Calculated properties

With PBE, we obtain for O8SiSn6 (P63mc) (+1% [0001] uniaxial strain) a V/N of 19.2 Å³ per atom. Measurements on unstrained O8SiSn6 (P63mc) find a volume of 18.77 Å³/atom (diffraction).
Calculations on GaN2Sc (R-3m) with AM05 yield a V/N of 10.4 Å³ per atom.
Calculations on AlAsIn2Sb2 (Imm2) with r²SCAN yield a V/N of 30.7 Å³ per atom.
With GFN1-xTB (tight binding), we obtain for AlAs2In2P5 (R3m) a V/N of 22.0 Å³ per atom.